First-principles data

Task: estimate the PET-OMat-S (machine-learned potential) result for TiCrSb2 (P-3m1, trigonal).
Answer: G_VRH 41.27 GPa, Hill Young's modulus EH 105.1 GPa, elastic modulus C11 122.9 GPa, elastic modulus C12 59.78 GPa, elastic modulus C13 63.72 GPa and elastic modulus C33 86.21 GPa

Q: What does AM05 give for the (001) surface of TiAu2 (I4/mmm) (4.2 Å film)?
A: The theoretical electronic band gap is 0.00 eV.

Task: estimate the LAK result for a Nb dopant on a Mo site in ordered W0.5Mo0.5O3 (P4mm, tetragonal) (substituted fraction x = 1/4) (remark: doubtful: it includes the strain energy of another functional's geometry).
Answer: substitution energy E_sub -0.17 eV

Q: What does r²SCAN give for the (100) surface of TiVO4 (Cmmm) (9.7 Å film)?
A: The WF is 6.34 eV.

Q: What does HSE06@PBE give for a (110) surface slab of lithium iodide (t ≈ 11 Å, outermost I atoms replaced with Br)?
A: The theoretical electronic band gap is 4.11 eV.

Task: estimate the GGA-PBE result for Hf2TiSe6 (R-3, rhombohedral) (remark: doubtful: it includes the strain energy of another functional's geometry).
Answer: E_f -1.25 eV/atom

Q: What does PET-OMAD-S (machine-learned potential) give for rock-salt cadmium telluride?
A: The average volume per atom is 26.9 Å³/atom.
Experimentally, CdTe (F-43m) has a volume of 34.01 Å³/atom (diffraction).

Task: estimate the HSE06@PBE result for Bi2S2ICl (Pmn21).
Answer: theoretical electronic band gap 2.57 eV